DFT results

Crystal	Symmetry	Case	Method	Remark	Result	experiment
isolated Ir adatom on Ir(111) with 0.25 ML N	-	-	RPBE	the same calculation in r2SCAN+rVV10 missed its lab check on metal adatoms; the added element's arrangement is assumed	adsorption energy from the free atom (negative if bound) -5.322 eV	-
vacancy-compensated Al-doped Pca2₁ Hf₀.₅Zr₀.₅O₂, Al on 6.25% of cation sites and vacancies on 1.56% of O sites	-	ε = +2% (biaxial), (111) film, Hf₁₅Zr₁₅Al₂O₆₃ SQS supercell, uniform P reversal along the tetragonal-mediated path	HSE06 on r2SCAN+rVV10 geometries	the tetragonal structure is distorted	theoretical band gap (at the transition state) 5.31 eV	-
gas-phase reaction Ba(EtCp)2 → Ba(EtCp) + EtCp	-	-	r2SCAN-D4//PBE0-D3(BJ)	not checked against measurements	bond dissociation enthalpy at 298 K 354.6 kJ/mol	-
CF₃C(O)CO* → CF₃CO* + CO* on Rh(211)	-	-	harmonic transition-state theory on r2SCAN+rVV10//rev-vdW-DF2	the same calculation in rev-vdW-DF2 missed its lab check on barriers; the slab's lower magnetic state isn't used	log10 of the forward rate constant in s⁻¹ (200 °C) 9.0; log10 of the forward rate constant in s⁻¹ (300 °C) 9.7; log10 of the forward rate constant in s⁻¹ (400 °C) 10.2; log10 of the backward rate constant in s⁻¹ (300 °C, per site at unit coverages) -1.2	-
monoclinic HfO2	P21/c	interstitial Fe, charge -1, spin 1/2, about C1 symmetry, nucleus: O with 3 Hf at 2.05 to 2.15 Å, 2.77 Å from the atom with the most spin	HSE	-	isotropic ¹⁷O hyperfine coupling a -15.4 MHz; axial ¹⁷O hyperfine coupling b (A∥ = a + 2b) -3.41 MHz; quadrupole coupling eQVzz/h of ¹⁷O 1.08 MHz; field-gradient asymmetry η 0.29; net spin on the atom (in its Voronoi cell) 0.019 electrons; net s spin on the atom (in its PAW sphere) 0.002 electrons	-
clean (100) surface of TiN	-	reaction MoCl5 → MoCl4* + Cl* at a full inhibitor layer of 1-hexyne (bound by BuCCH → C6H9* + ½ H2; 5.6 per nm²), at a gas pressure of 10 Pa, in a 1.78 nm² simulation cell	transition-state theory on rev-vdW-DF2//r2SCAN+rVV10	not checked against measurements; from a constrained structure, not a true saddle; the adsorbed precursor is ionized, so this holds only at about one per cell; the inhibitors move aside, over an unknown barrier; the rate leaves out the wait in a deeper state, so may be far too fast; the top may be a constrained point on the way into the layer; with estimated vibrations	log10 of the net rate per site in s⁻¹, ignoring competing reactions (250 °C) -4.7; log10 of the net rate per site in s⁻¹, ignoring competing reactions (400 °C) -3.9; log10 of the net rate per site in s⁻¹, ignoring competing reactions (550 °C) -3.3	-
zirconium trialuminide (Al₃Zr)	Pm3̄m	point defect Zrᵢ, in an interstitial hole (non-split), lowest formation energy among the sites found	RPBE + dilute-defect thermodynamics with r2SCAN vibrations	not checked against measurements	log10 of the equilibrium concentration per lattice site at 400 °C (stoichiometric crystal) -22.3; log10 of the equilibrium concentration per lattice site at 400 °C (0.2 at.% excess Al) -24.4; log10 of the equilibrium concentration per lattice site at 400 °C (0.2 at.% excess Zr) -20.3	-
α-quartz SiO2(0001) with 9.7 F per nm²	-	etch step (*O)SiF3 + HF(g) → *OH + SiF4(g) (HF breaking the last Si-O back bond; once the site has reacted with 1 HF), 1.44 nm² cell	HSE06-D3(BJ)//r2SCAN+rVV10 with a CCSD(T) cluster correction	not checked against measurements	adsorption energy before reaction (negative if bound) -0.23 eV; reaction energy (from the separated reactants to the separated products) -0.11 eV; reaction energy (from the separated reactants to the adsorbed products, before desorption) -0.50 eV; desorption energy of the gaseous product 0.39 eV	-
gaseous MoCp2(OMe)	-	name: bis(cyclopentadienyl)(methoxo)molybdenum	ωB97M-V//ωB97X-D3(BJ)	-	Mo 4d share of the orbital emptied by vertical ionization 79 %; C 2p share of the orbital emptied by vertical ionization 14 %; root-mean-square radius of the orbital emptied by vertical ionization 1.5 Å	-
interstitial H in amorphous In-Ga-Zn oxide (In:Ga:Zn = 2:2:1)	-	charge -1, as a hydroxyl whose O is bonded to In at 2.08 Å, In at 2.13 Å, with the next O 1.67 Å from H	r²SCAN	a learned potential made the glass; this method's wavenumbers just missed their lab check	harmonic O-H stretch wavenumber 3142 cm-1; O-H bond length 0.991 Å; Bader charge of H 0.60 e	-
CH₃CH₂CH₃ on the Co/Si-terminated (100) surface of CoSi	-	-	r2SCAN+rVV10//rev-vdW-DF2	the same calculation in rev-vdW-DF2 missed its lab check; the slab's lower magnetic state isn't used	adsorption energy (negative if bound) -0.54 eV; formation energy (against CH4(g) and H2(g)) 0.97 eV	-
hexagonal gallium(III) nitride	-	point defect Cd_Ga, defects of charge -1, no scattering by free electrons or holes, mean over crystal directions	HSE06 (partly with r2SCAN force constants) + T-matrix and Boltzmann transport	the same calculation in r2SCAN missed its lab check on dopants that give free carriers; the defect's scattering is probably a little low	threshold defect concentration (lowering the lattice thermal conductivity at 300 K by 10%) 6.6e+18 cm⁻³; threshold defect concentration (lowering the lattice thermal conductivity at 300 K by 50%) 1.2e+20 cm⁻³	-
aluminium (Al)	Fm3̄m	complex of substitutional Ti_Al with off-centre S_Al, 2.42 Å pair in a 108-site cell, parent sites 2.82 Å apart, 4 host atoms common to both first shells, S–Al coordination number 5	RPBE on rescaled r2SCAN geometries	the same calculation in r2SCAN missed its lab check on indium's pairs in Cu and Ag; takes r2SCAN's k-mesh correction, which is too large for this functional; may include binding to the vacancy beside S; the interaction reaches far, so further shells and periodic images may matter	binding energy (positive if they attract) 0.142 eV	-
dissociation of adsorbed MoO₂Cl into MoOCl* and O* on Si-terminated Mo₃Si(110)	-	-	rev-vdW-DF2	this method puts whole depositions too far uphill	reaction energy (each species adsorbed separately) 0.12 eV	-
the aqueous cleavage of the Ge-S bond of Ge(OH)3-SGeH3 (a cluster model of sulfur-passivated germanium) by water	-	3 further explicit waters, in pure water, an alternative to the lowest path found, associative path	LC-ωPBE-D3(BJ)/SMD//B3LYP-D4	this method missed its lab check	Gibbs energy barrier at 25 °C (largest rise from the reactants or any minimum reached first) 95.4 kJ/mol	-
gaseous GeF4(PMe3)	-	name: tetrafluoro(trimethylphosphine)germanium	B2GP-PLYP-D3(BJ)//ωB97X-D3(BJ)	not checked against measurements	vertical ionization energy 10.38 eV; adiabatic ionization energy (the cation is in loosely held pieces) 8.40 eV; adiabatic electron affinity (the anion is in loosely held pieces) 0.82 eV; anion vertical detachment energy (the anion is in loosely held pieces) 3.97 eV	-
amorphous 1:3:6 indium-gallium-zinc oxide	-	interstitial H (charge -1; with two electrons trapped on metals)	r²SCAN	not checked against measurements; a learned potential made the glass; without the cell's charged background, about 0.2 eV higher per unit of positive charge; with the core hole its sign may differ; some sites may ionize in a larger cell; some sites include a lasting rearrangement of the glass; most sites are probably less stable than at charge +1	initial-state O 1s binding-energy shift (averaged over the O other than a hydroxyl's within 4 Å of the defect, relative to the same atoms without it, mean over 16 sites) -0.09 eV; initial-state O 1s binding-energy shift (averaged over the O other than a hydroxyl's within 4 Å of the defect, relative to the same atoms without it, lowest of 16 sites) -0.33 eV; initial-state O 1s binding-energy shift (averaged over the O other than a hydroxyl's within 4 Å of the defect, relative to the same atoms without it, highest of 16 sites) 0.17 eV	-
AlB2-type niobium diboride	-	-	optB88-vdW//rev-vdW-DF2	not checked against measurements	formation energy -0.68 eV per atom	formation enthalpy = -181 kJ/mol (298 K, direct synthesis calorimetry)
amorphous 1:3:2 indium-gallium-zinc oxide	-	In atom (neighbours O at 2.12, 2.13, 2.14 and 2.16 Å; nearest metal Zn at 2.77 Å; 2.59 Å from the defect) at an O vacancy holding one H (charge 0; as H on metal; the missing O was bonded to 1 In, 1 Ga and 2 Zn; nearest metals Ga at 1.6 Å, Zn at 1.9 Å, In at 2.6 Å, Zn at 2.6 Å and Zn at 3.6 Å)	LAK on r2SCAN geometries	a learned potential made the glass; it may ionize in a larger cell; this form is never the stable one in HSE06	net s spin on the atom (in its PAW sphere) 0.063 electrons; net p spin on the atom (in its PAW sphere) 0.053 electrons; net d spin on the atom (in its PAW sphere) 0.012 electrons	-
polar Pca2₁ phase of ZrO₂ with 3.12 cat.% Lu and 3.12 cat.% Nb	-	zero stress, one Zr₃₀LuNbO₆₄ special quasirandom structure (SQS)	r2SCAN+rVV10	-	volume per cation site 33.90 Å³; mean polar displacement of the anions from their fluorite sites 0.288 Å	-
substitutional nitrogen impurity (N_O) in amorphous In-Ga-Zn-O of composition In:Ga:Zn = 2:1:3	-	replacing O that had bonds to Ga (1.86 Å), Zn (1.99 and 2.07 Å) and In (2.24 Å), n-type limit (E_F at CBM), ½N₂ and ½O₂ reservoirs	HSE06 (relaxed in HSE06)	a learned potential made the glass; not checked against measurements, and a related check on crystals missed; one site in one model	formation energy (charge +1) 5.79 eV; formation energy (charge 0) 4.84 eV; formation energy (charge -1) 3.31 eV	-
Si(100)-(2×1), with one H on each dimer atom	-	etch step H2O2(g) → H2O (near the surface, with no covalent bond to it) + O (on the site's own Si and its neighbour Si), with the surface's Si-Si (the named bond) parted (the first reaction of H2O2 near the Si-Si dimer bond of (*O)(*Si)(*SiH)SiH; O inserted in one of its back bonds), 1.18 nm² cell	transition-state theory on RPBE//r2SCAN+rVV10	r2SCAN+rVV10 missed its lab check on barriers; another bond may react more easily	log10 of the rate of crossing the barrier in s⁻¹ (from the gas at 1 Torr, per free site, 25 °C) -7.6; log10 of the rate of crossing the barrier in s⁻¹ (from the gas at 1 Torr, per free site, 250 °C) -3.4; log10 of the rate of crossing the barrier in s⁻¹ (from the gas at 1 Torr, per free site, 600 °C) -0.9	-
surface step Mo(CH₃)Cl₃* + H* → MoCl₃* + CH₄* on the (110) face of molybdenum	-	-	harmonic transition-state theory on r2SCAN+rVV10//rev-vdW-DF2	the same calculation in rev-vdW-DF2 missed its lab check on barriers; a bond is so stretched that an adsorbate may be little more than its pieces; probably too high; only an estimate, as no saddle converged; further bonds break past the saddle	log10 of the forward rate constant in s⁻¹ (200 °C, per site at unit coverages) 1.7; log10 of the forward rate constant in s⁻¹ (300 °C, per site at unit coverages) 3.9; log10 of the forward rate constant in s⁻¹ (400 °C, per site at unit coverages) 5.4	-
formation of TaBr₄ and CH₃Br from TaBr₅ and CH₃ via gas-phase abstraction	-	-	transition-state theory with Eckart tunneling on ωB97M-V//ωB97X-D3(BJ)	not checked against measurements; strong spin-orbit coupling is left out	log10 of the rate constant in cm³ molecule⁻¹ s⁻¹ (100 °C, high-pressure limit) -16.6; log10 of the rate constant in cm³ molecule⁻¹ s⁻¹ (200 °C, high-pressure limit) -15.7; log10 of the rate constant in cm³ molecule⁻¹ s⁻¹ (300 °C, high-pressure limit) -15.1; log10 of the rate constant in cm³ molecule⁻¹ s⁻¹ (400 °C, high-pressure limit) -14.7	-
amorphous TiO₂ with 4.1×10¹⁴ OH/cm²	-	tetrakis(dimethylamido)hafnium adsorbed on a full inhibitor layer of acetylacetone (enol) (bound by Hacac + OH* → C5H7O2* + H2O; 2.0 per nm²), less one molecule per cell,, A = 1.46 nm² per cell	optB88-vdW//r2SCAN+rVV10	not checked against measurements; one patch of a glass that a learned potential made	molecular adsorption energy (negative if bound) -1.91 eV	-
Ir2Al9	P21/c	-	optB88-vdW//rev-vdW-DF2	-	formation energy -0.56 eV per atom	-
*MoOI → *MoI + *O on t-MoSi₂(112) (tetragonal phase, Si-terminated)	-	-	optB88-vdW//rev-vdW-DF2	the same calculation in rev-vdW-DF2 missed its lab check	activation barrier from the adsorbed reactant 0.96 eV	-
a-Si₃N₄ surface bearing 4.3 NH₂ groups and 4.3 NH groups per nm²	-	inhibitor layer of acetylacetone (enol) (bound by Hacac + NH2* → C5H7O2* + NH3), A = 1.16 nm² per cell	ωB97M-V//r2SCAN+rVV10	r2SCAN+rVV10 missed its lab check on layers' densities and losses; one patch of a glass that a learned potential made; the slab has a lower form; this layer may not form	saturation coverage (until sites run out or further molecules gain over 0.5 eV less than the first) 3.4 molecules per nm²	-
LuAu₃Al₇	R3̄c	cell and coordinates from the r²SCAN meta-GGA	LAK + Boltzmann transport with a constant mean free path	the same calculation in r2SCAN missed its lab check; so anisotropic that a polycrystal's value can lie far from the mean	ordinary weak-field Hall coefficient at 295 K (negative if electron-like) (field along a) 10.9 ×10⁻¹⁰ m³/C; ordinary weak-field Hall coefficient at 295 K (negative if electron-like) (field along c) 5.17 ×10⁻¹⁰ m³/C; ordinary weak-field Hall coefficient at 295 K (negative if electron-like) (averaged over directions) 8.98 ×10⁻¹⁰ m³/C	-
NiAl	Pm-3m	step along [001] on the (110) surface, unreconstructed, one layer high	r2SCAN+rVV10 on rescaled PBEsol geometries	not checked against measurements; fitted to a few narrow terraces	step-step repulsion coefficient A (in an energy per length of A/w² for terraces of width w) 563 meV Å	-
the gas-phase dissociative electron attachment e⁻ + Ru(OH)4 → Ru(OH)3 + OH⁻	-	-	B2GP-PLYP-D3(BJ)//ωB97X-D3(BJ)	not checked against measurements	thermochemical threshold energy at 0 K 1.18 eV	-
adsorbate-free Ru(0001)	-	band of the rock of NH2 bonded to N and Ru (mixed with the twist of NH2 bonded to N and Ru; one mode per cell) at the reacting site after the step N2H4 → NHNH2* + H* (N2H4 dissociates at a bond to H), in-plane cell area of 1.0 nm²	GGA-PBEsol	such values missed their lab check in r2SCAN+rVV10; the product may have lower forms	harmonic wavenumber 599 cm-1	-